| compound | symmetry | case | experiment | method | remark | result |
|---|---|---|---|---|---|---|
| tetragonal TiSi$_4$C$_5$ | I-4 | +1.2% (001) biaxial strain | - | PBEsol | - | ε$_s$ 14.4 |
| tetragonal scheelite bismuth vanadate | I4$_1$/a | uniaxial ε_[001] = +2%, ε$_⊥$ = 0 | - | HSE06 | - | calculated smallest valence-to-conduction band gap at the same k-point 3.446 eV |
| NaLi3Cl2I2 | C2 | - | - | PBEsol | without LO-TO splitting | highest Γ-point phonon frequency 372 cm⁻¹ |
| hexagonal Cu$_3$SrSi$_2$ | P6/mmm | fixed SrPt$_3$Si$_2$ cell | - | HISS | - | calculated band gap 0.00 eV |
| tetragonal GaCu$_2$BaS$_4$ | I-42m | - | - | PBEsol | - | electronic DOS in a window of about ±0.2 eV centered on the Fermi energy 0.454 states/eV per atom; G$_H$ 23.17 GPa; VRH-averaged elastic modulus E 62.29 GPa; single-crystal elastic constant C11 116.2 GPa; single-crystal elastic constant C12 75.07 GPa; single-crystal elastic constant C13 48.71 GPa |
| tetragonal BiNa$_3$S$_4$ | I-42m | - | - | HSE06 | doubtful | orientationally averaged effective hole mass (harmonic average) 2.166 m_e |
| Sc3ZnAl2 | P4/mmm | - | - | r²SCAN+D3(BJ)+SOC | - | electronic DOS in a window of about ±0.4 eV centered on the Fermi energy 0.511 states/eV per atom |
| LaAuNiZn | R3m | - | - | TM | - | E$_f$ -0.40 eV/atom |
| monoclinic W$_2$S$_3$O$_3$ | C2/m | - | - | r²SCAN | doubtful: the cell and its end members may not have kept one structure | ΔE$_{mix}$ vs. P4/nmm WO$_3$ and P4/nmm WS$_3$ 23.24 meV/atom |
| Sc4SbAs3 | Pm-3m | - | - | PET-OMAD-S (machine-learned potential) | - | volume per atom 21.1 Å^3/atom |
| monoclinic rubidium hydrosulfide (RbHS) | P2$_1$/m | - | - | PET-MAD-S 1.6 (machine-learned potential) | - | volume per atom 26.2 Å^3/atom |
| triclinic In$_2$CuAgSeSTe$_2$ | P1 | - | - | r²SCAN | - | E$_f$ -0.45 eV/atom |
| rhombohedral Zn$_3$Mg$_2$S$_4$Te | R3m | biaxially strained by +1.5% in the (0001) plane, cell otherwise fixed | - | HSE06 | - | calculated band gap 1.17 eV |
| chalcopyrite AgFeSe2 | I-42d | - | - | r²SCAN | - | largest local spin magnetic moment μ$_{spin}$ 3.518 Bohr magnetons |
| monoclinic In$_3$NPSb | Cm | - | - | r²SCAN | - | electronic DOS in a window of about ±0.4 eV centered on the Fermi energy 0.157 states/eV per atom; highest phonon frequency at q = 0 for the cell used in the calculation 497.5 cm⁻¹ |
| CdZnGeS4 | I-4 | - | - | HSE06 | - | electron effective mass m* 0.23 m_e |
| tetragonal Pd$_2$SrSiSb | I4mm | - | - | HSE12 | - | compression modulus 89 GPa |
| orthorhombic GaTi | Pnma | - | - | HSE06 | - | calculated band gap 0.00 eV |
| rhombohedral AlKS$_2$ | R-3m | - | - | WC | - | single-crystal elastic constant C13 27.32 GPa; single-crystal elastic constant C33 111.5 GPa; single-crystal elastic constant C44 32.46 GPa; Poisson's ratio (Hill) 0.245; isotropic aggregate V$_P$ 6.301 km s⁻¹; v$_t$ (polycrystal) 3.662 km s⁻¹ |
| orthorhombic CuPdS$_2$ | Pmna | - | - | PBEsol | - | compression modulus 100 GPa |
| orthorhombic Lu$_4$PbBaO$_8$ | Amm2 | +3% (001) biaxial strain | - | HSE06+BSE | - | refractive index n at 589 nm with electron-hole interaction 2.173 |
| tetragonal In$_3$SbAs$_2$ | I-4m2 | - | - | r²SCAN | - | volume per atom 30.7 Å^3/atom |
| L12 Ir$_3$Nb | - | - | - | PBEsol+DMFT | - | largest local d moment surviving at long times in the paramagnet 0.029 Bohr magnetons; instantaneous d-shell moment (maximum over sites) 1.690 Bohr magnetons; quasiparticle mass enhancement 1.011 |
| L12 Pt3Ag | Pm-3m | +0.8% biaxial strain in the (001) plane | - | PBEsol+SOC | - | calculated band gap 0.00 eV |
| wurtzite zinc sulfide | P6$_3$mc | +4.5% shear, axes [0001] and [11-20] | - | PET-OMat-S (machine-learned potential) | - | elastic strain energy 3.820 meV/atom; tangential stress 1.331 GPa |
| B19 AuTi | - | - | AuTi (Pm-3m): volume = 17.23 Å³/atom (diffraction) | PBEsol | - | volume per atom 16.3 Å^3/atom |
| trigonal Sc$_2$CH$_2$ | P-3m1 | -0.5% (0001) biaxial strain | - | r²SCAN | - | a-axis length 3.347 Å; unit-cell parameter c 5.515 Å; theoretical density 3.226 g/cc; average nearest-neighbor distance 2.161 Å; smallest first-neighbour distance of scandium 2.128 Å; distance from scandium to the furthest atom in its first coordination sphere 2.296 Å |
| tetragonal Ag$_2$Na$_2$Br$_3$I | P4/mmm | - | - | vdW-DF-cx | doubtful: the cell and its end members may not have kept one structure | ΔE$_{mix}$ vs. Pm-3m Na$_4$Br$_3$I and Pm-3m Ag$_4$Br$_3$I 26.29 meV/atom |
| tetragonal GaIrMg | I4mm | - | - | r²SCAN | - | a-axis length 3.163 Å; unit-cell parameter c 9.072 Å; theoretical density 10.47 g/cc; average nearest-neighbor distance 2.633 Å; smallest first-neighbour distance of gallium 2.581 Å |
| tetragonal Au$_2$YGe$_2$ | I4/mmm | P = 3 GPa | - | r²SCAN | without LO-TO splitting | highest Γ-point phonon frequency 301 cm⁻¹ |
| monoclinic SnZnNa$_2$STe$_3$ | Cm | - | - | AM05 | doubtful: the gap is so narrow that the bands may be crossed or inverted | calculated band gap 0.06 eV |
| monoclinic PS$_2$ | C2 | - | - | DSH | - | calculated smallest valence-to-conduction band gap at the same k-point 3.420 eV |